| compound | symmetry | system | experiment | functional | remark | result |
|---|---|---|---|---|---|---|
| rock-salt scandium monoantimonide | Fm-3m | - | - | DFT (PBEsol) | - | D(E) averaged from about 0.4 eV below to about 0.4 eV above EF 0.201 states/eV per atom; Voigt–Reuss–Hill shear modulus 36.82 GPa; Young's modulus (Voigt–Reuss–Hill average) 94.50 GPa; elastic constant C11 168.4 GPa; elastic constant C12 24.79 GPa; elastic constant C44 22.73 GPa |
| TiInN2 | P4/nmm | 2/2 superlattice | - | DFT (PBEsol) | - | D(E) averaged from about 0.4 eV below to about 0.4 eV above EF 0.258 states/eV per atom; Voigt–Reuss–Hill shear modulus 131.2 GPa; Young's modulus (Voigt–Reuss–Hill average) 326.0 GPa; νH 0.242; longitudinal wave velocity of the polycrystalline aggregate 7.336 km s⁻¹; isotropic aggregate VS 4.280 km s⁻¹ |
| L12 TaRh3 | - | - | - | DFT-LDA | - | D(E) averaged from about 0.4 eV below to about 0.4 eV above EF 0.580 states/eV per atom; Voigt–Reuss–Hill shear modulus 177.8 GPa; Young's modulus (Voigt–Reuss–Hill average) 447.3 GPa; elastic constant C11 484.2 GPa; elastic constant C12 220.4 GPa; elastic constant C44 217.1 GPa |
| CsCl-type nickel monoaluminide | - | - | - | rSCAN | - | D(E) averaged from about 0.4 eV below to about 0.4 eV above EF 0.424 states/eV per atom |
| palladium | - | - | - | DFT (PBEsol) | doubtful | D(E) averaged from about 0.4 eV below to about 0.4 eV above EF 1.618 states/eV per atom |
| purple gold (AuAl2) | - | - | - | PBE+D3(BJ) | - | D(E) averaged from about 0.4 eV below to about 0.4 eV above EF 0.297 states/eV per atom; unscreened plasma energy averaged over polarisation directions 7.633 eV; directionally averaged resistivity–mean free path product 10.11 10⁻¹⁶ Ω m² |
| TaTiC2 | P4/mmm | 1/1 superlattice | - | DFT (PBEsol) | doubtful | D(E) averaged from about 0.4 eV below to about 0.4 eV above EF 0.289 states/eV per atom |
| titanium monoaluminide | P-3m1 | 2/2 superlattice | - | r2SCAN meta-GGA | - | D(E) averaged from about 0.4 eV below to about 0.4 eV above EF 0.726 states/eV per atom; unscreened plasma energy averaged over polarisation directions 4.511 eV; in-plane Drude plasma frequency 5.227 eV; intraband plasma frequency ωp (E ∥ c) 2.532 eV; directionally averaged resistivity–mean free path product 11.15 10⁻¹⁶ Ω m²; (ρλ)_ab 8.409 10⁻¹⁶ Ω m² |
| cubic titanium(IV) carbide | - | - | - | DFT (PBE) | - | D(E) averaged from about 0.4 eV below to about 0.4 eV above EF 0.164 states/eV per atom; unscreened plasma energy averaged over polarisation directions 3.588 eV; directionally averaged resistivity–mean free path product 23.40 10⁻¹⁶ Ω m² |
| L12 scandium trialuminide | - | - | shear modulus = 68 GPa, Young's modulus = 166 GPa (L1_2, 298 K) | DFT (PBEsol) | - | D(E) averaged from about 0.4 eV below to about 0.4 eV above EF 0.326 states/eV per atom; Voigt–Reuss–Hill shear modulus 75.97 GPa; Young's modulus (Voigt–Reuss–Hill average) 178.8 GPa; elastic constant C11 190.8 GPa; elastic constant C12 42.94 GPa; elastic constant C44 77.35 GPa |
| Sc4CuAu3 | Im-3m | - | - | DFT (PBEsol) | - | D(E) averaged from about 0.4 eV below to about 0.4 eV above EF 0.813 states/eV per atom; highest zone-center phonon frequency of the computed cell 233.7 cm-1 |
| B2 MgAg | Pm-3m | - | - | DFT (PBEsol) | - | D(E) averaged from about 0.4 eV below to about 0.4 eV above EF 0.284 states/eV per atom; highest zone-center phonon frequency of the computed cell 255.3 cm-1 |
| ZrTa3C4 | Pm-3m | - | - | DFT (PBE) | - | D(E) averaged from about 0.4 eV below to about 0.4 eV above EF 0.305 states/eV per atom; alloy formation enthalpy from the Fm-3m parent compounds ZrC and TaC -9.321 meV/atom |
| V | Im-3m | - | - | AM05 | - | D(E) averaged from about 0.4 eV below to about 0.4 eV above EF 1.559 states/eV per atom |
| Hf3Ti | Pm-3m | - | - | LAK | - | D(E) averaged from about 0.4 eV below to about 0.4 eV above EF 1.357 states/eV per atom; mixing energy relative to Hf and Ti in the Fm-3m structure 25.89 meV/atom |
| platinum | - | - | - | revTPSS | doubtful | D(E) averaged from about 0.4 eV below to about 0.4 eV above EF 1.482 states/eV per atom |
| Zr2NbB6 | R-3m | - | - | DFT (PBE) | - | D(E) averaged from about 0.4 eV below to about 0.4 eV above EF 0.203 states/eV per atom; alloy formation enthalpy from the P6/mmm parent compounds ZrB2 and NbB2 -2.553 meV/atom |
| bcc metallic lithium | - | starting from the I-43d structure | - | r2SCAN meta-GGA | - | D(E) averaged from about 0.4 eV below to about 0.4 eV above EF 0.432 states/eV per atom; energy relative to the body-centred cubic (bcc) structure 0.01 meV/atom |
| Pt4Te3S | I-42m | - | - | DFT (PBEsol) | - | D(E) averaged from about 0.4 eV below to about 0.4 eV above EF 0.297 states/eV per atom; Voigt–Reuss–Hill shear modulus 16.50 GPa; Young's modulus (Voigt–Reuss–Hill average) 46.98 GPa; highest zone-center phonon frequency of the computed cell 310.4 cm-1; νH 0.424 |
| Zr | Fm-3m | - | - | DFT (PBEsol) | - | D(E) averaged from about 0.4 eV below to about 0.4 eV above EF 1.425 states/eV per atom |
| RuC2 | Pmmn | cell parameters taken from RuB2 | - | r2SCAN meta-GGA | - | D(E) averaged from about 0.4 eV below to about 0.4 eV above EF 0.370 states/eV per atom; unscreened plasma energy averaged over polarisation directions 6.855 eV; directionally averaged resistivity–mean free path product 7.971 10⁻¹⁶ Ω m² |
| Ag | Fm-3m | - | - | DFT (PBE) | - | D(E) averaged from about 0.4 eV below to about 0.4 eV above EF 0.277 states/eV per atom |
| KLi | Pm-3m | - | - | SCAN | - | D(E) averaged from about 0.4 eV below to about 0.4 eV above EF 0.595 states/eV per atom; mixing energy relative to K and Li in the Im-3m structure 156.9 meV/atom |
| ScTi3Ru4 | Im-3m | - | - | DFT (PBE) | - | D(E) averaged from about 0.4 eV below to about 0.4 eV above EF 0.329 states/eV per atom |